Compound & Symmetry & System & Method & Volume [Å³/atom] & measured \\
\hline
alpha-trizinc diphosphide & P4₂/nmc, #137 & +1.6% biaxial strain parallel to (001) & PET-OMAD-S (machine-learned potential) & 18.2 & unstrained Zn3P2 (P42/nmc): volume 18.59 Å³/atom (diffraction) \\